{"compound": "rhombohedral ordered Mg0.5Zn0.5CN2", "space_group": "R-3m, no. 166", "method": "PBEsol", "bulk modulus [GPa]": 113}
{"compound": "tetragonal Nb3Ni4", "space_group": "I4/mmm, no. 139", "system": "-0.75% isotropic strain within the (110) plane", "method": "SOGGA", "density of states within about 0.2 eV of the Fermi level [states/eV per atom]": 0.689}
{"compound": "trigonal Ga8HfMn3", "space_group": "P3m1, no. 156", "system": "3 GPa", "method": "r²SCAN", "change in volume [%]": -3.316}
{"compound": "KSc2NbO6", "space_group": "R3", "method": "MACE-MPA-0 (machine-learned potential)", "volume [Å³/atom]": 13.3}
{"compound": "Ca4CoSe5", "space_group": "R-3m", "method": "PBEsol", "formation energy [eV/atom]": -1.54}
{"compound": "WRhNiAg", "space_group": "P4mm", "method": "PBEsol", "volume [Å³/atom]": 13.9}
{"compound": "HgZn2S2Se", "space_group": "R3m", "method": "HSE06", "computed band gap [eV]": 1.04}
{"compound": "BaSrCa2Zn4Sn4", "space_group": "C2/m", "method": "LDA", "remark": "doubtful: it relaxed to a cell whose proportions differ from the given one's by over 8%", "computed band gap [eV]": 0.00}
{"compound": "trigonal Ge3SSe5", "space_group": "P31m, no. 157", "system": "in the Pt3SSe5 lattice", "method": "r2SCAN+D3(BJ)", "elastic constant C33 [GPa]": 52.41, "elastic constant C44 [GPa]": 16.69, "Poisson's ratio (Hill average)": 0.358}
{"compound": "In4GaAsSb4", "space_group": "Imm2", "system": "+0.8% biaxial strain in the (001) plane", "method": "PET-OMat-S (machine-learned potential)", "energy relative to the unstrained cell [meV/atom]": 0.730, "mean in-plane stress, positive in tension [GPa]": 0.429}
{"compound": "trigonal LuO9Sc2Y3", "space_group": "P3m1, no. 156", "method": "DD-PBE0", "computed smallest direct gap [eV]": 5.952}
{"compound": "triclinic C4H8N10O8", "space_group": "P-1, no. 2", "method": "r2SCAN+D4", "volume [Å³/atom]": 9.5, "expt.": "volume 9.79 Å³/atom (296 K, diffraction)"}
{"compound": "tetragonal FeSi5", "space_group": "I4/mcm, no. 140", "method": "HSE06", "volume [Å³/atom]": 12.8}
{"compound": "orthorhombic F14In2SbSc3", "space_group": "Imm2, no. 44", "system": "15 GPa", "method": "HSE06+BSE", "binding energy of the lowest direct exciton [eV]": 0.954, "energy of the lowest bright exciton [eV]": 3.765, "refractive index at 589 nm with excitons": 1.980}
{"compound": "cubic Co4NbRu", "space_group": "F-43m, no. 216", "system": "+1.5% biaxial strain parallel to (111), zero out-of-plane strain", "method": "PBEsol", "mean distance to the nearest neighbour [Å]": 2.467, "shortest distance from Co to its first shell of neighbours [Å]": 2.331, "longest distance from Co to its first shell of neighbours [Å]": 2.374}
{"compound": "M-type LuTaO4", "space_group": "C2/c", "system": "+1% biaxial strain in the (001) plane", "method": "HSE06", "lattice constant a [Å]": 6.991, "lattice constant b [Å]": 10.98, "lattice constant c [Å]": 5.031, "density [g/cm³]": 9.610, "mean distance to the nearest neighbour [Å]": 1.956, "shortest distance from O to its first shell of neighbours [Å]": 1.864, "expt.": "unstrained LuTaO4 (phase not stated): density 9.75 g/cm³"}
{"compound": "tetragonal ordered In0.875Ga0.125Sb", "space_group": "P-4m2, no. 115", "system": "uniaxial strain ∥ [110]: -0.8%", "method": "LDA", "volume [Å³/atom]": 32.9}
{"compound": "monoclinic AgAu7CuSn2", "space_group": "Cm, no. 8", "method": "r²SCAN", "lattice constant a [Å]": 14.63, "lattice constant b [Å]": 4.380, "lattice constant c [Å]": 6.434, "density [g/cm³]": 14.40, "mean distance to the nearest neighbour [Å]": 2.734, "β of the conventional cell [°]": 90.64}
{"compound": "Zr2OsCo", "space_group": "R-3m", "system": "+1.5% biaxial strain in the (110) plane", "method": "HISS", "remark": "not the ground state", "computed band gap [eV]": 0.00}
{"compound": "orthorhombic ordered In0.2Al0.8Sb", "space_group": "Imm2, no. 44", "method": "r²SCAN", "remark": "doubtful", "mean electron effective mass [m_e]": 0.30}
{"compound": "Cs4BiPO5", "space_group": "Cm", "method": "r²SCAN", "median energy of the optical transitions [eV]": 7.489}
{"compound": "monoclinic CuF4Ge", "space_group": "C2/c, no. 15", "system": "6 GPa", "method": "PBEsol", "volume [Å³/atom]": 11.7}
{"compound": "Zr2PtS6", "space_group": "P-3m1", "method": "LDA", "mean electron effective mass [m_e]": 0.56}
{"compound": "trigonal ordered In0.5Ga0.5P0.5Sb0.5", "space_group": "P3m1, no. 156", "method": "WC", "density of states within about 0.2 eV of the Fermi level [states/eV per atom]": 0.156, "mean Fermi velocity [10⁵ m/s]": 3.364}
{"compound": "triclinic C7H5Br2NO2", "space_group": "P-1, no. 2", "method": "B3LYP", "computed band gap [eV]": 4.13}
{"compound": "cubic FK3S", "space_group": "Pm-3m, no. 221", "method": "PBEsol", "hole mass (harmonic mean over directions) [m_e]": 0.956, "shear modulus (Hill average) [GPa]": 15.79, "Young's modulus (Hill average) [GPa]": 39.59, "elastic constant C11 [GPa]": 62.89, "elastic constant C12 [GPa]": 8.70}
{"compound": "monoclinic Mo4N3", "space_group": "C2/m, no. 12", "method": "BEEF-vdW", "volume [Å³/atom]": 11.0}
{"compound": "Co3BSn", "space_group": "Pm-3m", "method": "LDA", "computed band gap [eV]": 0.00}
{"compound": "tetragonal ordered PbS0.4Se0.2Te0.4", "space_group": "I4mm, no. 107", "method": "r²SCAN", "computed band gap [eV]": 0.88}
{"compound": "monoclinic ordered Hg0.2Zn0.8S0.4Te0.6", "space_group": "Cm, no. 8", "system": "-2.25% isotropic strain within the (001) plane", "method": "HSE06", "lattice constant a [Å]": 13.58, "lattice constant b [Å]": 4.120, "lattice constant c [Å]": 10.30, "density [g/cm³]": 5.897, "mean distance to the nearest neighbour [Å]": 2.444, "shortest distance from Te to its first shell of neighbours [Å]": 2.611}
{"compound": "tetragonal BCCo2In2Rh4", "space_group": "I4/mmm, no. 139", "method": "WC", "net magnetic moment [μB/atom]": 0.10}
{"compound": "cubic CuTa", "space_group": "Pm-3m, no. 221", "method": "mBEEF", "density of states within about 0.2 eV of the Fermi level [states/eV per atom]": 0.427}